Li2HI [P4/mmm] by GGA-PBEsol => mean atomic volume 20.0 Å^3/atom
B2 CoAl [Pm-3m], at 9 GPa by PET-OMAD-S (machine-learned potential) => mean atomic volume 10.7 Å^3/atom
NbTaMo2 [Cmmm] by GGA-PBE => mean atomic volume 16.9 Å^3/atom
rock-salt CaTe [Fm-3m] by r2SCAN+D3(BJ) => mean atomic volume 31.9 Å^3/atom; vs measured: volume 31.93 Å³/atom (diffraction)
perovskite-type LuRh3B by LDA => mean atomic volume 13.7 Å^3/atom; vs measured: volume 14.16 Å³/atom (diffraction)
zinc blende CdTe [F-43m] by GGA-PBEsol => mean atomic volume 34.3 Å^3/atom; vs measured: volume 34.01 Å³/atom (diffraction)
TaW2 [I4/mmm] by GGA-PBEsol => mean atomic volume 16.2 Å^3/atom
graphite (C) [P63/mmc] by optB88-vdW => mean atomic volume 8.7 Å^3/atom; vs measured: volume 8.82 Å³/atom (diffraction)
ScInN2 [I-42d] by PET-OMAD-S (machine-learned potential) => mean atomic volume 14.8 Å^3/atom
NaLiNb2O6 [R3] by PET-OMAD-S (machine-learned potential) => mean atomic volume 11.9 Å^3/atom
Cs2GeF6 [Fm-3m] by GGA-PBEsol => mean atomic volume 19.8 Å^3/atom; vs measured: volume 20.18 Å³/atom (diffraction)
zinc blende InP [F-43m], +2.4% axial strain in the [111] direction by GGA-PBEsol => mean atomic volume 25.8 Å^3/atom; vs measured: unstrained InP (F-43m): volume 25.41 Å³/atom (diffraction)